Calculated properties

WC gives the (101) scheelite calcium tungstate surface (14.2 Å thick film) an electron affinity of 2.08 eV.
PBEsol gives Ni$_{2}$CuGe$_{4}$ [R$\bar{3}$m] an E$_{f}$ of -0.19 eV/atom.
r2SCAN gives the (10$\bar{1}$0) ordered TaW$_{4.5}$Mo$_{0.5}$ surface [P$\bar{3}$m1] (11.6 Å thick film) a work function φ of 4.17 eV.
r2SCAN+SOC gives a neutral Sn vacancy in SrSnS2F [P4/nmm] (40-atom cell) a density of states within about 0.4 eV of the Fermi energy of 0.301 states/eV per atom.
BLYP predicts that a (110)-cut slab of TaOsSb (approximately 13 Å thick, indexed in the ordered unit cell, with As on the outermost Sb sites) has a density of states within about 0.2 eV of the Fermi energy of 0.313 states/eV per atom.
As measured, undoped LuVO4 (I41/amd) has a band gap of 3.87 eV (luminescence excitation spectra). mTASK gives a selenium atom occupying an oxygen lattice site in scheelite-type lutetium orthovanadate [I4$_{1}$/a] (dopant: Se, 6.25%) a calculated widest band gap in the vicinity of the Fermi level of 1.760 eV and a calculated occupied-unoccupied gap of 1.760 eV.
PBEsol gives the (110) Ti$_{3}$Co$_{5}$Al$_{2}$ surface [P4/mmm] (4.1 Å thick film) a work function φ of 4.48 eV.
r2SCAN gives a neutral aluminum vacancy defect (site 5 of 5) in ordered In$_{0.375}$Al$_{0.625}$P$_{0.125}$As$_{0.875}$ [R3m] (48 atoms per supercell) an average displacement of first-nearest-neighbor atoms away from the defect site of -0.035 Å and a maximum host-atom displacement of 0.080 Å.
PBEsol predicts that CdHg$_{6}$SeTe$_{4}$S$_{2}$ [Cm] has a Hill shear modulus of 14.44 GPa, an E$_{Hill}$ of 39.28 GPa, a frequency of the highest optical mode at Γ in the computed cell of 257.6 cm^-1, a ΔE$_{mix}$ vs. Imm2 CdHg$_{6}$SeTe$_{6}$ and Imm2 CdHg$_{6}$SeS$_{6}$ of 10.10 meV/atom, a ν$_{VRH}$ of 0.360 and a longitudinal wave velocity of the polycrystalline aggregate of 2.945 km/s.
r2SCAN+rVV10 predicts that the (11-20) surface of La3Bi2Te [P-3m1] (6.9 Å film) has a work function φ of 3.21 eV.
PET-OMat-S (machine-learned potential) predicts that SrGa$_{2}$Al [Pnma] has a volume of 23.4 Å^3/atom.
PBEsol gives Li substituting for Zn in SrAu3Zn2 [P6/mmm] (8.33% Li) a density of states within about 0.4 eV of the Fermi energy of 0.404 states/eV per atom.
r2SCAN predicts that Bi substituting for Sn in Zn2SnSiN4 [I-4] (1 in 5) has a substitutional energy of 2.89 eV.
r2SCAN predicts that Ta$_{5}$Pd [Cmmm] has a volume of 17.5 Å^3/atom.
HSE06 gives the (001) AuBiTe surface [P2$_{1}$3] (6.9 Å thick film) a calculated direct band gap of 0.902 eV.
r2SCAN predicts that ordered Sn$_{1.5}$Si$_{1.5}$N$_{4}$ [C2] has an a-axis length of 9.706 Å, a unit-cell parameter b of 7.034 Å and a c-axis length of 6.770 Å.
PBEsol gives YAuSi [Pnma] (remark: without LO-TO splitting) a top zone-centre optical mode of 326 cm^-1.
HSE03 predicts that the (100) surface of AgInBi [Immm] (8.3 Å film) (remark: doubtful) has a density of states within about 0.2 eV of the Fermi energy of 0.375 states/eV per atom.
r2SCAN gives a nickel atom occupying a cobalt lattice site in CoS (cobalt(II) sulfide) [P$\bar{3}$m1] (substituted fraction x = 1/18) an a-axis length of 3.305 Å, a c-axis length of 5.232 Å, an average of the 8 shortest interatomic distances from the doping site of 2.397 Å and a change in average atomic volume of 0.390 %.
PBEsol gives a neutral aluminum-on-palladium antisite defect in HfFePdAl [I$\bar{4}$m2] (32-atom supercell, referenced to the pure elements) a formation enthalpy of 1.07 eV.
PET-MAD-S 1.6 (machine-learned potential) predicts that the (010) ordered Cd$_{0.8}$Zn$_{0.2}$S$_{0.6}$Se$_{0.4}$ surface [Cm] (6.2 Å thick film) has a surface formation energy of 0.44 J m⁻².
r2SCAN+D3(BJ) predicts that the (001) BaSnS$_{3}$ surface [Pnma] (7.3 Å thick film) has a surface formation energy of 0.77 J m⁻².
MACE-MPA-0 (machine-learned potential) gives a neutral strontium-on-barium antisite defect (14-fold site) in Ba$_{2}$Sr$_{2}$Cu [P4/mmm] (30-atom supercell, referenced to the pure elements) a formation enthalpy of -0.04 eV.
r2SCAN gives the (010) surface of TiMn2Pt3 [Cmmm] (5.9 Å film) (remark: not the ground state; doubtful) a magnetic moment of 1.33 μ_B/atom.